Computed values

hexagonal chromium disilicide (+4.5% uniaxial deformation along [11$\bar{2}$0], cell otherwise fixed) was studied in r2SCAN (remark: without LO-TO splitting), where its highest optical phonon frequency at Γ equals 476 cm^-1. Experimentally, CrSi2 (P6222) has a highest zone-centre phonon of 456 cm⁻¹ (the highest Raman-active mode, at 295 K, by Raman spectroscopy, on a single crystal).
Mg$_{2}$PtAg (Fm$\bar{3}$m) was studied in r2SCAN, where its V/N equals 17 Å³ per atom.
Within MS1, Ba$_{2}$ZnCu (P4/mmm) (remark: doubtful) is found to have a mean magnitude of the group velocity on the Fermi surface of 3.663 10⁵ m/s.
Within HSE12, CdHg5Te6 (P3m1) (+1.6% uniaxial strain along [0001]) is found to have a theoretical smallest valence-to-conduction band gap at the same k-point of 0.283 eV.